r²SCAN predicts that SnSi5N8 [Pm] (+6.75% shear strain between [010] and [001]) has a me* of 0.51 m₀. GGA-PBEsol predicts that Ag3PSe4 [Pmn2_1] has a formation enthalpy of -0.1 eV per atom. HSE gives Hf4NbMoSe6Te6 [P1] a net magnetization of 0.1 μB/atom. Measurements on CuCNS (rhombohedral beta-CuCNS, R3m) find a smallest direct gap of 3.84 eV (film, UV-vis absorption). HSE gives 3R-CuCNS a theoretical minimum vertical band gap of 3.675 eV. r²SCAN predicts that Re4CrSi3 [I4/mcm] has a formation enthalpy of -0.1 eV per atom. MACE-MPA-0 (machine-learned potential) predicts that Ni6Al5Ga [Cmmm] has a frequency of the lowest Γ-point optical mode (negative values denote imaginary frequencies) of 86.98 cm^-1. vdW-DF2 gives BaSrAu2S2F2 [P4mm] a frequency of the lowest Γ-point optical mode (negative values denote imaginary frequencies) of -113.8 cm^-1. PBEsol+SOC predicts that CuV2O6 (copper metavanadate) [Amm2] has a theoretical band gap of 0.5 eV.